Simulation summary

At the r2SCAN level, B-doped layered hexagonal AlN (8.33% of cation sites, layers held flat) (clamped to the wurtzite phase's (0001) plane at -3% biaxial strain, one quasi-random Al44B4N48 cell) (remark: not checked against measurements) shows an a of 2.973 Å and a c-axis lattice parameter of 5.061 Å.
At the r²SCAN+rVV10 level, polar orthorhombic (Pca21) Hf0.5Zr0.5O2 with Sc on 6.25% of the cation sites and compensating vacancies on 1.56% of the O sites ((001) film at +2% biaxial strain, one quasi-random Hf15Zr15Sc2O63 cell) (remark: not checked against measurements) shows an a of 5.346 Å, a cell length b of 5.141 Å and a c-axis lattice parameter of 5.016 Å.
At the r2SCAN level, NbAu2 [P6/mmm, hexagonal] (remark: the lattice has imaginary phonons at 295 K in one or more functionals) shows a lattice constant a of 4.662 Å and a c-axis lattice parameter of 2.743 Å. As measured, it has a = 4.61, c = 2.72 Å (diffraction).
According to PBEsol, HfO2:Cd (Pca2₁, 9.38% cation-site substitution, 4.69% of O sites vacant for charge balance) (stress-free, one quasi-random Hf29Cd3O61 cell) (remark: not checked against measurements) has an a of 5.209 Å, a cell length b of 5.041 Å and a c-axis lattice parameter of 5.078 Å.
According to r2SCAN, FeSi-type PtAl has a lattice constant a of 4.880 Å. In the lab, it shows a = 4.864 Å (cubic chiral B20 (FeSi type), 300 K, powder XRD).
According to r2SCAN, wurtzite AlN with Zn on 8.33% of the cation sites and Hf on 8.33% of the cation sites ((0001) film at 0% biaxial strain, one quasi-random Al40Zn4Hf4N48 cell) (remark: not checked against measurements) has an a of 3.166 Å and a c-axis lattice parameter of 5.016 Å.
At the r2SCAN level, Sc-doped wurtzite GaN with Sc on 58.3% of cation sites (stress-free, one quasi-random Sc28Ga20N48 cell) shows an a of 3.450 Å and a c-axis lattice parameter of 4.981 Å.
According to r²SCAN+rVV10, ZrO2:Al (Pca2₁, 6.25% cation-site substitution, 1.56% of O sites vacant for charge balance) ((001) film at -3% biaxial strain, one quasi-random Zr30Al2O63 cell) (remark: not checked against measurements) has an a of 5.099 Å, a cell length b of 4.892 Å and a c-axis lattice parameter of 5.166 Å.